Calculated properties

| Formula | Space group | Case | Functional | Remark | Calculated energy gap [eV] | observed |
|---|---|---|---|---|---|---|
| CsBeBr3 | Cmc21 | - | HSE06 | - | 5.69 | - |
| LaNiGe3 | I4mm | - | HSE06 | - | 0.00 | - |
| SrAlSiP3 | P21 | - | vdW-DF2 | - | 1.91 | - |
| MgZnO2 | C222 | keeping the CdZnO2 lattice | r²SCAN+D3(BJ)-ATM | - | 2.01 | MgZnO2 (alloy, P63mc): band gap 4.5 eV (film) |
| Zr5Hg | P4/mmm | - | HISS | - | 0.00 | - |
| ZrGeO4 | Cmmm | - | HSE06 | - | 3.13 | - |
| In2Ga4AsN3Sb2 | P1 | - | PBEsol | doubtful: it relaxed to a cell whose proportions differ from the given one's by over 8% | 0.00 | - |
| Sc3RuPt2 | P4/mmm | - | HSE06 | - | 0.00 | - |
| Al4C2SSe | I-4 | - | HSE06 | - | 2.30 | - |
| ScZrAg4 | P4/mmm | - | HSE06 | - | 0.00 | - |
| Mg2Si2PSbAs2 | C2 | - | HSE06 | - | 1.57 | - |
| Ge2Si3 | Cm | - | LDA | - | 0.41 | - |
| Na3AlAsP | C2/m | - | HSEsol | - | 1.85 | - |
| GeSi2C3 | P3m1 | - | HSE06 | - | 2.43 | - |
| In5AlN3P3 | P3m1 | [0001], [1-100] shear strain component = +3.6% | HSE06 | - | 0.00 | - |
| BaSbAs | Cmmm | 4.5 GPa | HSE06 | - | 0.00 | - |
| NaMoTl2F6 | Fm-3m | +2% (111) biaxial strain, out-of-plane dimension fixed | r²SCAN+rVV10 | - | 1.63 | - |
| Mo5W | P4/mmm | keeping the Ta5W lattice | HISS | - | 0.00 | - |
| MoAl2 | P2/m | keeping the TiAl2 lattice | HSE06 | - | 0.00 | unstrained MoAl2 (phase not stated): band gap 0 eV (metallic, no gap) |
| Cs3VO2S2 | Imm2 | - | PBE0-1/3 | - | 4.75 | - |
| CsAgO2 | C2/c | keeping the RbAgO2 lattice | AK13 | - | 1.62 | - |
| Cd4SSe3 | Cm | - | GW (G0W0 from HSE06) | - | 1.98 | - |
| Hf2CuPd | Fm-3m | - | r2SCAN | - | 0.00 | - |
| tin monoxide (SnO) | Pmn21 | [100], [001] shear strain component = +3.6% | DD-RSH-CAM | - | 2.37 | unstrained SnO (P4/nmm): band gap 0.7 eV (indirect, optical absorption) |